{"compound": "GeO2", "space_group": "#199", "measured": "GeO2 (rutile, P42/mnm): band gap = 4.68 eV", "method": "DFT-PBE", "theoretical VBM–CBM gap [eV]": 3.49}
{"compound": "MgCoO2", "space_group": "Fd-3m", "method": "r²SCAN+U", "theoretical VBM–CBM gap [eV]": 2.94}
{"compound": "ordered Cs0.5K0.5ClO4", "space_group": "#6", "method": "DFT-HSE06", "theoretical VBM–CBM gap [eV]": 7.61}
{"compound": "F6KNbV", "space_group": "#47", "method": "r²SCAN+U+rVV10", "theoretical VBM–CBM gap [eV]": 0.67}
{"compound": "NbO3Rb", "space_group": "#160", "method": "r²SCANh", "theoretical VBM–CBM gap [eV]": 3.90}
{"compound": "Cl2Hg3O2", "space_group": "#199", "method": "DFT-HSE06", "theoretical VBM–CBM gap [eV]": 2.33}
{"compound": "LaPaS4", "space_group": "#166", "method": "DFT-HSE06", "theoretical VBM–CBM gap [eV]": 2.67}
{"compound": "ClF5Ti2", "space_group": "#12", "method": "DFT-HSE06", "theoretical VBM–CBM gap [eV]": 2.92}
{"compound": "AgClIn2S3", "space_group": "#166", "method": "r²SCAN+rVV10", "theoretical VBM–CBM gap [eV]": 1.43}
{"compound": "Nb2Np2O12Pu3", "space_group": "#12", "method": "DFT-r2SCAN", "theoretical VBM–CBM gap [eV]": 0.00}
{"compound": "Ra2SnCl6", "space_group": "P31m", "method": "DD-r²SCANH with spin-orbit coupling", "theoretical VBM–CBM gap [eV]": 5.61}
{"compound": "CsCuF4", "space_group": "#140", "method": "DFT-HSE06", "theoretical VBM–CBM gap [eV]": 4.16}
{"compound": "Fe3K2O6", "space_group": "#2", "method": "r²SCAN+U", "theoretical VBM–CBM gap [eV]": 0.72}
{"compound": "HgO4S", "space_group": "#15", "measured": "HgO4S (Pmn21): band gap = 4.13 eV (298 K, UV-Vis-NIR transmittance)", "method": "r²SCANh", "theoretical VBM–CBM gap [eV]": 3.26}
{"compound": "Br4NbSe4Si", "space_group": "#2", "method": "DFT-HSE06", "theoretical VBM–CBM gap [eV]": 1.77}
{"compound": "Ag2Br2F4Sn", "space_group": "#139", "method": "r²SCAN+rVV10", "theoretical VBM–CBM gap [eV]": 0.58}
{"compound": "ordered Hf0.5Ti0.5NBr", "space_group": "#59", "method": "r²SCAN+D3", "theoretical VBM–CBM gap [eV]": 0.21}
{"compound": "Ag2Li7P6Y3", "space_group": "#157", "method": "DFT-HSE06", "theoretical VBM–CBM gap [eV]": 0.86}
{"compound": "LuRbTe2", "space_group": "#166", "method": "DFT-r2SCAN", "theoretical VBM–CBM gap [eV]": 1.73}
{"compound": "TeO2", "space_group": "P212121", "measured": "TeO2 (P43212): band gap = 3.69 eV (powder, 295 K, diffuse reflectance)", "method": "DFT-HSE06", "theoretical VBM–CBM gap [eV]": 4.26}
{"compound": "FeO4Sr", "space_group": "#88", "method": "r²SCAN+U+rVV10", "theoretical VBM–CBM gap [eV]": 1.71}
{"compound": "F6InTa", "space_group": "#225", "method": "DFT-PBE", "theoretical VBM–CBM gap [eV]": 4.07}
{"compound": "CsIO4", "space_group": "I41/a", "method": "G0W0 with spin-orbit coupling", "theoretical VBM–CBM gap [eV]": 6.27}
{"compound": "La2Mg9Sb8", "space_group": "#5", "method": "DFT-HSE06", "theoretical VBM–CBM gap [eV]": 0.80}